Calculated properties

Ba4Cu7P13Si3 (R3c) | DFT-r2SCAN | volume per atom: 18.8 Å^3/atom
Rb2ScInO4 (I-4) | DFT-r2SCAN | volume per atom: 19.3 Å^3/atom
BeLi2O4Si (I-42m) | DFT-r2SCAN | volume per atom: 8.6 Å^3/atom; vs lab value: BeLi2O4Si (Pc): volume = 8.88 Å³/atom (diffraction)
AgBiCl6K2 (R3) | r2SCAN+rVV10 | volume per atom: 28.7 Å^3/atom
BiCa2LuO6 (R-3) | r2SCAN+rVV10 | volume per atom: 13.8 Å^3/atom
AlB3 (R-3m) | DFT-r2SCAN | volume per atom: 9.0 Å^3/atom
HLiPd2 (I4/mmm) | DFT-PBEsol | volume per atom: 10.7 Å^3/atom
C4OsSc3 (Immm) | DFT-r2SCAN | volume per atom: 11.5 Å^3/atom; vs lab value: volume = 11.51 Å³/atom (293 K, diffraction)
CaO6PbTi2 (Pmc21) | DFT-r2SCAN | volume per atom: 11.9 Å^3/atom
tetragonal F2Sn | DFT-r2SCAN | volume per atom: 18.3 Å^3/atom; vs lab value: F2Sn (P212121): volume = 18.11 Å³/atom (diffraction)
Ag2MgNa2Te3 (P63mc) | DFT-PBE | volume per atom: 28.4 Å^3/atom
KBaP (P-62m) | DFT-r2SCAN | volume per atom: 32.9 Å^3/atom